{"formula": "tetragonal In2TeS", "sg": "P4/mmm", "xc": "r2SCAN", "N(E) within ~0.2 eV of EF [states/eV per atom]": 0.468}
{"formula": "orthorhombic WIrO4", "sg": "Cmmm", "case": "-2.4% uniaxial strain along [010]", "xc": "revTPSS", "N(E) within ~0.2 eV of EF [states/eV per atom]": 0.276}
{"formula": "tetragonal LaFe2P2", "sg": "I4/mmm", "case": "+0.8% biaxial strain in the (001) plane", "xc": "PBE", "N(E) within ~0.2 eV of EF [states/eV per atom]": 0.710, "E_strain [meV atom⁻¹]": 1.330, "average in-plane stress (σxx + σyy)/2 (tensile > 0) [GPa]": 1.835}
{"formula": "monoclinic HfTiV2N4", "sg": "P2/m", "xc": "optB88-vdW", "N(E) within ~0.2 eV of EF [states/eV per atom]": 0.556}
{"formula": "MnFe2Co2", "sg": "Fmmm", "case": "-1% biaxial strain in the (001) plane", "xc": "PBEsol", "N(E) within ~0.2 eV of EF [states/eV per atom]": 1.381, "spin polarization ratio near the Fermi energy [%]": -16.78, "largest local magnetic moment (spin contribution) [μ_B]": 2.309}
{"formula": "Sn", "sg": "Pm-3m", "xc": "RPBE", "N(E) within ~0.2 eV of EF [states/eV per atom]": 0.611, "avg. Fermi velocity vF [10⁵ m/s]": 12.87}
{"formula": "rhombohedral HfTaC2", "sg": "R-3m", "xc": "RPBE", "N(E) within ~0.2 eV of EF [states/eV per atom]": 0.276, "avg. Fermi velocity vF [10⁵ m/s]": 7.529}
{"formula": "GeSi4C4Sn", "sg": "R3m", "xc": "revPBE+D3(BJ)", "N(E) within ~0.2 eV of EF [states/eV per atom]": 0.119}
{"formula": "trigonal Ti2S3Se", "sg": "P3m1", "case": "-2.4% biaxial strain in the (0001) plane", "xc": "LDA (VWN)", "N(E) within ~0.2 eV of EF [states/eV per atom]": 0.305}
{"formula": "PbZnTe2", "sg": "R-3m", "xc": "PBE", "N(E) within ~0.2 eV of EF [states/eV per atom]": 0.173, "avg. Fermi velocity vF [10⁵ m/s]": 5.549}
{"formula": "cubic molybdenum", "sg": "Im-3m", "xc": "PBE", "N(E) within ~0.2 eV of EF [states/eV per atom]": 0.621, "avg. Fermi velocity vF [10⁵ m/s]": 7.980}
{"formula": "delta′-niobium nitride", "case": "started as P63/mmc", "xc": "BLYP", "N(E) within ~0.2 eV of EF [states/eV per atom]": 0.220, "avg. Fermi velocity vF [10⁵ m/s]": 3.970, "energy relative to the rock-salt phase [meV atom⁻¹]": -159.4}
{"formula": "rhombohedral AgCu5Al2", "sg": "R-3m", "xc": "PBE", "N(E) within ~0.2 eV of EF [states/eV per atom]": 0.276}
{"formula": "monoclinic SiSI2", "sg": "C2/m", "case": "-1.5% uniaxial strain along [010]", "xc": "rVV10", "N(E) within ~0.2 eV of EF [states/eV per atom]": 0.404, "E_strain [meV atom⁻¹]": 1.177, "longitudinal stress in uniaxial tension (+) or compression (−) [GPa]": -0.880}
{"formula": "monoclinic W5Mo3", "sg": "P2", "case": "at 12 GPa", "xc": "AM05", "N(E) within ~0.2 eV of EF [states/eV per atom]": 0.488}
{"formula": "B20 manganese monosilicide", "sg": "P2_13", "case": "+3% biaxial strain in the (111) plane, other dimensions held", "xc": "PBE", "N(E) within ~0.2 eV of EF [states/eV per atom]": 0.688, "spin polarization ratio near the Fermi energy [%]": -46.03, "largest local magnetic moment (spin contribution) [μ_B]": 1.069, "E_strain [meV atom⁻¹]": 30.31, "average in-plane stress (σxx + σyy)/2 (tensile > 0) [GPa]": 13.01, "experiment": "unstrained MnSi (cubic B20, P213): ordered moment = 0.4 μB (for Mn, 0 K)"}
{"formula": "Ti2CN", "sg": "Pmmn", "case": "+1.6% uniaxial strain along [100], other dimensions held", "xc": "PBEsol", "N(E) within ~0.2 eV of EF [states/eV per atom]": 0.288, "E_strain [meV atom⁻¹]": 4.004, "longitudinal stress in uniaxial tension (+) or compression (−) [GPa]": 8.468}
{"formula": "C40 tantalum disilicide", "sg": "P6_422", "xc": "PBE", "N(E) within ~0.2 eV of EF [states/eV per atom]": 0.364}
{"formula": "orthorhombic chromium vanadate", "sg": "Cmmm", "xc": "RPBE", "N(E) within ~0.2 eV of EF [states/eV per atom]": 0.366, "spin polarization ratio near the Fermi energy [%]": 99.92, "largest local magnetic moment (spin contribution) [μ_B]": 2.299, "experiment": "CrVO4 (Cmcm): ordered moment = 2.1 μB (for Cr, 4.2 K)"}
{"formula": "niobium diselenide", "case": "atomically thin sheet", "xc": "PBEsol", "N(E) within ~0.2 eV of EF [states/eV per atom]": 0.684, "mean in-plane stiffness (2D Young's modulus) [N/m]": 76.26}
{"formula": "RuCuAl2", "sg": "Cmme", "case": "+3% shear strain between [010] and [001]", "xc": "PBE", "N(E) within ~0.2 eV of EF [states/eV per atom]": 0.490, "E_strain [meV atom⁻¹]": 3.031, "τ_shear [GPa]": 2.383}
{"formula": "D022 niobium trialuminide", "sg": "I4/mmm", "xc": "PBE", "N(E) within ~0.2 eV of EF [states/eV per atom]": 0.135}
{"formula": "cubic YTi3N4", "sg": "Pm-3m", "xc": "rSCAN", "N(E) within ~0.2 eV of EF [states/eV per atom]": 0.430}
{"formula": "rhombohedral RuCo", "sg": "R-3m", "xc": "PBEsol", "remark": "not the ground state", "N(E) within ~0.2 eV of EF [states/eV per atom]": 1.345, "avg. Fermi velocity vF [10⁵ m/s]": 4.128, "spin polarization ratio near the Fermi energy [%]": -9.24, "largest local magnetic moment (spin contribution) [μ_B]": 0.962, "Drude ħω_p (rms average over x, y and z) [eV]": 8.170, "free-carrier plasma energy in the ab plane [eV]": 8.396}
{"formula": "tetragonal LiLaSb2", "sg": "P4/nmm", "xc": "PBE", "remark": "doubtful", "N(E) within ~0.2 eV of EF [states/eV per atom]": 0.237}
{"formula": "tetragonal Na5PF2", "sg": "P4/mmm", "case": "at 12 GPa", "xc": "r2SCAN+D3(BJ)", "N(E) within ~0.2 eV of EF [states/eV per atom]": 0.085}
{"formula": "tetragonal Pb2HfRuO6", "sg": "P4/mmm", "case": "at 6 GPa", "xc": "PBE", "N(E) within ~0.2 eV of EF [states/eV per atom]": 0.322, "spin polarization ratio near the Fermi energy [%]": -14.95, "largest local magnetic moment (spin contribution) [μ_B]": 0.852}
{"formula": "orthorhombic AlBNAs", "sg": "Pmm2", "xc": "PBE", "N(E) within ~0.2 eV of EF [states/eV per atom]": 0.213, "avg. Fermi velocity vF [10⁵ m/s]": 7.971}
{"formula": "Cu3Au-type Pt3Mn", "xc": "PBEsol", "N(E) within ~0.2 eV of EF [states/eV per atom]": 0.795, "avg. Fermi velocity vF [10⁵ m/s]": 3.979, "spin polarization ratio near the Fermi energy [%]": 28.20, "largest local magnetic moment (spin contribution) [μ_B]": 3.683, "experiment": "ordered moment = 3.6 μB (Cu3Au type, for Mn, 77 K, atomically ordered)"}
{"formula": "TaNbMo", "sg": "P3m1", "xc": "PW91", "N(E) within ~0.2 eV of EF [states/eV per atom]": 0.951, "avg. Fermi velocity vF [10⁵ m/s]": 4.822}
{"formula": "cubic Ag3Sb", "sg": "Pm-3m", "case": "at 15 GPa", "xc": "revTPSS", "N(E) within ~0.2 eV of EF [states/eV per atom]": 0.267}
{"formula": "Cr6CoCu", "sg": "P-6m2", "xc": "r2SCAN", "N(E) within ~0.2 eV of EF [states/eV per atom]": 1.264, "spin polarization ratio near the Fermi energy [%]": -21.58, "largest local magnetic moment (spin contribution) [μ_B]": 1.380}